First-principles data

[GGA-PBE] CoFe6 in C2/m, monoclinic, +1.6% biaxial strain in the (001) plane, other dimensions held: net magnetic moment = 2.37 μB per atom
[PBE+D3(BJ)] CuGaO2 in P4mm: density of states within about 0.2 eV of the Fermi level = 0.349 states/eV per atom, mean Fermi velocity = 5.290 10⁵ m/s
[GW (G₀W₀@PBE)] cubic boron arsenide: calculated smallest direct gap = 4.139 eV [experiment: smallest direct gap = 4.12 eV (zinc blende, 300 K, spectroscopic ellipsometry)]
[GGA-PBEsol] ordered BaZr0.5Ti0.5O3 in Pmm2, orthorhombic, -3% biaxial strain in the (001) plane: lattice constant a = 3.979 Å, lattice constant b = 7.866 Å, lattice constant c = 4.309 Å, density = 6.275 g/cm³, mean distance to the nearest neighbour = 2.099 Å, shortest distance from Ti to its first shell of neighbours = 1.810 Å
[GGA-PBEsol] PdNiSn8 in C222: volume = 22.9 Å³ per atom
[HSE] ordered ScAl0.5Ga0.5O3 in R3, rhombohedral, +2.4% biaxial strain in the (0001) plane, other dimensions held: calculated band gap = 5.90 eV
[GGA-PBEsol] N3NbTi2 in Fmmm, orthorhombic: volume = 9.7 Å³ per atom
[GGA-PBE] HfZr2TiO8 in Cmmm, -1% biaxial strain in the (001) plane: volume = 12.2 Å³ per atom
[GGA-PBEsol] AlInN2 in P3m1: mean electron effective mass = 0.12 electron masses
[LDA] Nb2PdSi4Zr in Pm, monoclinic: density of states within about 0.2 eV of the Fermi level = 0.452 states/eV per atom
[GGA-PBE] Fe5NiRh4 in P4/m, tetragonal: density = 9.413 g/cm³, mean distance to the nearest neighbour = 2.549 Å, lattice constant a = 6.600 Å, lattice constant c = 3.036 Å, mean distance from the Ni site to its 8 nearest neighbours = 2.512 Å
[PET-OMat-S (machine-learned potential)] ordered CuRuAs0.5Sb0.5 in P4mm, tetragonal (remark: without LO-TO splitting): highest zone-center phonon frequency = 242 cm⁻¹